Benchmark for Bi3Te4O10Cl5 (C2/m)

Volume
- calculated, r²SCAN+rVV10: 18.45 Å³/atom
- lab: 18.85 Å³/atom (298 K, diffraction)